Crystal; Space group; System; Theory; Remark; Result; experimental value
ScIn; P4/mmm; -; r2SCAN+rVV10; -; formation energy -0.57 eV/atom; -
La4Cu3Si; Pm; -; r2SCAN; -; mean energy of a set of vacancies 1.19 eV; -
orthorhombic TmCrO3; -; neutral point defect V_O, O-rich; r2SCAN+U; -; formation energy 5.90 eV; -
huebnerite MnWO4; -; -; r2SCAN+U; -; "largest atomic moment 4.18 μB; magnetisation 0.00 T; lead of parallel spins over the best other order -6 meV per magnetic atom"; ordered moment 4.5 μB (wolframite, monoclinic P2/c, for Mn, 9 K, neutron diffraction)
Hf4GaC2; Cmcm; interstitial Be; r2SCAN; -; "binding energy of one added Be atom -2.04 eV; volume that one added Be atom takes up 6.8 Å³; change of the cell's net moment with one Be atom added 0.00 μB"; -
InPS4; I-4; -; r2SCAN; -; volume 25.0 Å³/atom; volume 23.87 Å³/atom (diffraction)
Mg3In2Se6; R3; -; r2SCAN; -; volume 28.2 Å³/atom; -
Ca2NiCoN2; Pmmm; -; r2SCAN; -; net magnetic moment 0.00 μB/atom; -
AlGeTe3; P-31m; -; r2SCAN+D4; -; net magnetic moment 0.00 μB/atom; -
Hg6Si2O7; C2/m; (0 1 0) slab; r2SCAN+rVV10; -; surface energy 0.59 J/m2; -
CaPb2Br6; R-3m; -; r2SCAN+rVV10; -; volume 34.1 Å³/atom; -
LaRu3B2; P6/mmm; -; LDA; -; net magnetic moment 0.00 μB/atom; -
ordered Mg0.8Cd0.2Se; P3m1; point defect K_Cd; r2SCAN+rVV10, against HSE06's band edges; -; "defect's donor level, below the conduction-band bottom 2.21 eV; defect's acceptor level, above the valence-band top 0.64 eV; defect's deepest level, from the nearer band edge 0.64 eV"; -
Ba2Sr5B4S13; C2/c; -; r2SCAN+rVV10; -; volume 23.4 Å³/atom; -
Pt; Pm-3m; no spin; r2SCAN; -; volume 15.6 Å³/atom; Pt (Fm-3m): volume 15.09 Å³/atom (diffraction)
KH2PO4; P-1; -; r2SCAN+rVV10; -; volume 11.8 Å³/atom; KH2PO4 (Fdd2): volume 11.85 Å³/atom (diffraction)
La4SnTe3; I4/mmm; (100) surface; the study of adsorption in HSE06 (starting from r2SCAN+rVV10's structures); -; adsorption energy of H by HSE06 0.16 eV; -
MnGa7Mo8O32; Fmm2; -; HSE06; -; volume 10.6 Å³/atom; -
ZrMoN; P4/nmm; (0 0 1) slab; BEEF-vdW, on RPBE's structures; -; adsorption energy of O by BEEF-vdW 0.31 eV; -
Sr3Ga2O6; I4/mmm; -; r2SCAN (on a learned potential's structures, which DFT didn't relax again where its forces were small, with any size correction from that potential's own relaxations); -; migration barrier for interstitial Cu along the easiest path 0.256 eV; -
CaNdIn; P63/mmc; -; r2SCAN; -; formation energy -0.56 eV/atom; -
Mo3S3Cl; R-3; -; r2SCAN; -; formation energy -0.89 eV/atom; -
ZB InAs; -; -; r2SCAN; -; volume 28.5 Å³/atom; volume 27.79 Å³/atom (diffraction)
MgFeSiO4; Pnma; double counting: following, kelvin: 600; PBEsol+DMFT at 600 K, paramagnetic; -; "paramagnet's gap by DMFT 3.9 eV; paramagnet's largest lasting local moment along one axis by DMFT 3.88 μB; largest instantaneous local moment along one axis by DMFT 3.90 μB"; -
CuMg2V2O8; P21/c; -; r2SCAN+U; -; formation energy -2.40 eV/atom; -
CsNa2AuS2; Pnnm; Sm on Na's site; the study of a defect in HSE06 (with r2SCAN+rVV10's lattice and size correction); -; "defect's donor level by HSE06, below the conduction-band bottom 1.06 eV; defect's deepest level by HSE06, from the nearer band edge 1.06 eV"; -
CaNbO4; P-1; -; HSEsol; -; calculated band gap 4.78 eV; -
Zr2Zn; I4/mmm; -; r2SCAN+rVV10; -; formation energy -0.20 eV/atom; -
Dy2Se3; Pnma; start: HSE06; G₀W₀@HSE06; 4f levels left out; "least direct gap by G0W0 from HSE06 1.33 eV; excess of the least direct gap over the band gap by G0W0 from HSE06 0.00 eV"; -
Y2GaS; I41/amd; -; r2SCAN+rVV10; -; formation energy -1.45 eV/atom; -
Mn3Al10; P6_3/mmc; (10-10) slab; r2SCAN; -; work function 4.52 eV; -
Bi3ScO6; R-3; point defect Pt_Bi; r2SCAN, against HSE06's band edges; -; "defect's donor level, below the conduction-band bottom 2.27 eV; defect's acceptor level, above the valence-band top 1.19 eV; defect's deepest level, from the nearer band edge 1.54 eV"; -